First-principles data

At the PET-MAD-S 1.6 (machine-learned potential) level, Lu3C2 in P-3m1 (remark: without LO-TO splitting) shows a top optical phonon of 496 cm⁻¹. At the LDA level, orthorhombic Al4AsNP2 in Pmm2 (remark: doubtful) shows a hole mass (harmonic mean over directions) of 0.369 m_e. At the r2SCAN level, hexagonal CuSi2Zr6 in P-62m shows a resistivity from phonons at 300 K (in the basal plane) of 140.6 μΩ cm, a resistivity from phonons at 300 K (along c) of 51.61 μΩ cm, an electron-phonon coupling constant λ of 0.696 and an electrons' mean free path at 300 K of 2.044 nm. At the DD-RSH-CAM level, 2H-AlCuO2 (-1% biaxial strain in the (11-20) plane) shows a calculated smallest direct gap of 5.053 eV. According to optB88-vdW, rhombohedral ordered CdIn1.5Ga0.5O4 in R-3m has a calculated band gap of 1.08 eV. According to MACE-MPA-0+D3(BJ) (machine-learned potential), AgC2N3 in Cmcm (remark: doubtful: it relaxed to a cell whose proportions differ from the given one's by over 8%) has an energy of formation of 0.31 eV per atom. According to optB86b-vdW, orthorhombic Br2ILa in Cmc21 has a hole mass (harmonic mean over directions) of 0.726 m_e and an energy of mixing from LaI3 and LaBr3 in the Cmcm structure of 9.598 meV/atom. According to HSE06, trigonal AlB2N3 in P3m1 (at 3 GPa) has a calculated band gap of 4.47 eV. Experimentally, GaTe (P63/mmc) has a smallest direct gap of 1.45 eV (film, optical transmission). At the HSE06+D3(BJ) level, rhombohedral GaTe in R3m (on the lattice of GaSe) shows a calculated smallest direct gap of 2.870 eV. At the SOGGA level, Mg2YAs2 in P-3m1 shows an energy of formation of -0.84 eV per atom. At the HSE06 level, tetragonal GeIr2LaSi in I4mm shows a calculated band gap of 0.00 eV. At the PBEsol level, tetragonal HfO4Sn in I-4m2 (-0.8% biaxial strain in the (110) plane) shows a volume of 13.8 Å³ per atom. At the PBEsol level, cubic In4NSb3 in P-43m shows a density of states within about 0.4 eV of the Fermi level of 0.408 states/eV per atom and an energy of mixing from InSb and InN in the F-43m structure of 189.5 meV/atom. According to SG4, Zn3CdIn2P2N8 in P1 has a volume of 11.9 Å³ per atom. According to r2SCAN, tetragonal CuGeSiZr in P4/nmm has an energy of formation of -0.53 eV per atom. According to PET-OMat-S (machine-learned potential), CdIn2SnN4 in I-42m has a volume of 16.1 Å³ per atom. At the r2SCAN level, monoclinic Au2BiIn in Pm (at 8 GPa) shows a lowest optical phonon at the zone centre (negative if imaginary) of 27.48 cm⁻¹. According to r²SCAN+D3(BJ), ZrTiSe4Br4 in C2 (remark: doubtful) has a mean electron mass of 1.49 electron masses. According to PET-OMat-S (machine-learned potential), rhombohedral MgRh5 in R32 (-1.2% biaxial strain in the (0001) plane) has an energy relative to the unstrained cell of 4.026 meV/atom and a mean in-plane stress, positive in tension of -3.867 GPa. At the HSE06 level, tetragonal Ag2Ti in I4/mmm (remark: doubtful: it includes the strain energy of another functional's geometry) shows an energy of formation of 0.07 eV per atom. At the LDA level, A15 BiNb3 shows a volume of 18.4 Å³ per atom. At the HSE12 level, tetragonal PdRu7Si4 in I-42m shows a calculated band gap of 0.00 eV. At the BEEF-vdW level, hexagonal BeBiNa in P63/mmc shows a mean electron mass of 0.09 electron masses. According to r2SCAN, tetragonal Fe2MnPd in I4/mmm (remark: not the ground state) has an elastic constant C33 of 191.6 GPa, an elastic constant C44 of 73.80 GPa and a largest spin moment on one atom of 3.832 μB. According to r2SCAN, tetragonal Mo2RhTi3 in P4/mmm has an energy of formation of -0.37 eV per atom. According to PBEsol, orthorhombic Al2CFeMnY in Pmmm (remark: doubtful: the cell and its end members may not have kept one structure) has an energy of mixing from YMn2Al2C and YFe2Al2C in the P4/mmm structure of 9.855 meV/atom. According to LDA, tetragonal Mo5Nb2Ta in I4/mmm has a volume of 15.7 Å³ per atom. At the vdW-DF-cx level, cubic Au2MgSn in Fm-3m shows an energy of formation of -0.33 eV per atom. At the LDA level, cubic AuNi2Pb in Fm-3m shows a density of states within about 0.2 eV of the Fermi level of 0.568 states/eV per atom, a mean Fermi velocity of 6.134 10⁵ m/s, a shear modulus (Hill average) of 33.01 GPa, a Young's modulus (Hill average) of 93.04 GPa, an elastic constant C11 of 187.7 GPa and an elastic constant C12 of 162.7 GPa. According to MS2, tetragonal Hf2Te in I4/mmm has an energy of formation of -0.41 eV per atom. According to HSE06, layered LiNbO2 (-2% biaxial strain in the (10-10) plane) (remark: without LO-TO splitting) has a top optical phonon of 752 cm⁻¹. At the r2SCAN level, rhombohedral GaLaPdSn in R3m shows a resistivity at 300 K of 28.8 μΩ cm.